Calculated properties

compound  space group  system  theory  remark  result  measured
ordered GeSe0.5Te0.5(010) slab  Cm, no. 8  10.1-Å-thick slab  PBEsol  -  surface energy γ 0.40 J m⁻²  -
Ga2AlN3  P3m1, no. 156  Hg at the Ga position (site 2 of 2), 1/8 substitution  PBE  -  substitution energy 4.98 eV  -
ZnWO4 (zinc tungstate)  P2/c, no. 13  (010) facet, 11.4-Å-thick slab  WC  -  electron affinity (EA) 4.19 eV  -
Fe2SbAsS2  P21, no. 4  -  HSE06  -  theoretical energy gap 1.39 eV  -
Zr2TiN3  I4/mmm, no. 139  -  r2SCAN  -  lattice parameter a 3.180 Å; c 13.49 Å  -
ordered In0.8Al0.2Sb  Cm, no. 8  -  PBEsol  -  B0 44 GPa  -
MgCdSSe  R3m, no. 160  As at the S position, 1/7 substitution  r2SCAN  doubtful: it includes the strain energy of another functional's geometry  substitution energy 2.69 eV  -
HgSiN2  R3m, no. 160  Ga at the Si position, 1/7 substitution  PBEsol  -  lattice parameter a 3.133 Å; c 17.66 Å; mean nearest-neighbor distance dNN of the dopant site 1.835 Å; relative change in mean atomic volume 1.040 %  -
TiTaNbC3  P3m1, no. 156  Mo at the Ta position, 1/4 substitution  PBEsol  doubtful: it includes the strain energy of another functional's geometry  substitution energy 1.46 eV  -
TaNbMo3  R3m  -  revPBE  -  average DOS within approximately ±0.2 eV of the Fermi level 0.524 states/eV per atom  -
TaWO4(100) slab  Cmmm, no. 65  10.5-Å-thick slab  PBE  -  WF 4.04 eV  -
ordered Ag2Se0.5Te0.5(010) slab  Pc, no. 7  8.7-Å-thick slab  HSE06@PBE  -  theoretical energy gap 1.12 eV  -
CdCl2 (cadmium chloride)  P-4m2, no. 115  nanosheet, 5-layer slab  r²SCAN+rVV10  -  ionization potential 8.14 eV  -
wurtzite indium phosphide  P63mc, no. 186  neutral In vacancy, supercell size: 36 atoms  HSEsol  doubtful: the step to a band edge, which was taken from another method's bands, may not hold here  theoretical E_gap (HOMO-LUMO) 0.329 eV  -
Ti2CN  P4/mmm, no. 123  Ge at the C position, 1/8 substitution  vdW-DF2  doubtful: it includes the strain energy of another functional's geometry  substitution energy 4.57 eV  -
AlN (aluminum nitride)  F-43m, no. 216  (110) facet, 12.4-Å-thick slab  r2SCAN  -  surface energy γ 2.54 J m⁻²  -
willemite-II silicon nitride  -  -  LDA  doubtful  harmonic mean of the directional hole effective masses 1.308 m_e  -
HfZrCu2Si4  P4mm, no. 99  -  PBE  doubtful  average DOS within approximately ±0.4 eV of the Fermi level 0.348 states/eV per atom  -
NiO  R-3m  neutral O interstitial, 28-atom cell  PBEsol  -  greatest distance moved by any host atom 0.704 Å  -
Ni2GaBi(100) slab  Pmn21, no. 31  6.1-Å-thick slab  PBE  -  surface energy γ 0.93 J m⁻²  -
BiScSb2Se2Te4  Pm, no. 6  -  HSE06  doubtful: it includes the strain energy of another functional's geometry  enthalpy of mixing ΔH_mix from the P1 end members BiSb3Se2Te4 and BiSc3Se2Te4 -21.46 meV per atom  -
α-TiCl3  R-3  sheet, 1 layer  rev-vdW-DF2  -  average nearest-neighbor distance 2.414 Å; thickness d from the bottommost to the topmost atom 2.817 Å; lattice parameter a 5.961 Å  -
Ti2ZrSnO8  I-4  -  rigid-ion Morse (force field)  -  B0 173 GPa  -
ordered GaP0.25As0.75  Amm2, no. 38  neutral Ga vacancy (next to 4 As), relative to the pure elements, supercell of 32 atoms  PBE+D3  doubtful: it includes the strain energy of another functional's geometry  formation energy E_f 2.65 eV  -
rutile TiO2  P42/mnm  -  PET-OMat-S (machine-learned potential)  -  average volume per atom 10.7 Å³ per atom  volume = 10.41 Å³/atom (diffraction)
gamma-Ge3N4  Fd-3m  O substituting for N, 1 in 16  PBEsol  -  substitution energy -1.21 eV  -
SrInAl2As  P3m1, no. 156  -  PBEsol  -  average DOS within approximately ±0.4 eV of the Fermi level 0.377 states/eV per atom  -
Cs2H4AsPO8  Pm, no. 6  -  r2SCAN  -  average volume per atom 15.0 Å³ per atom  -
InAlAsSb(11-20) slab  R3m, no. 160  8.7-Å-thick slab  PET-OMat-S (machine-learned potential)  -  surface energy γ 0.48 J m⁻²  -
PdNiGe2  Pmc21, no. 26  -  PBE  doubtful: it includes the strain energy of another functional's geometry  ΔHf -0.32 eV/atom  -
RuRhAl2  P4/mmm  (110) surface, 6.3 Å film  PBEsol  -  average nearest-neighbor distance 2.547 Å; height difference between the highest and lowest nuclei in the film 4.198 Å; shortest interatomic distance 2.524 Å  -
TiCuAl4  P4/nmm  (100) surface, 6.1 Å film  PBE  -  surface energy γ 1.09 J m⁻²  -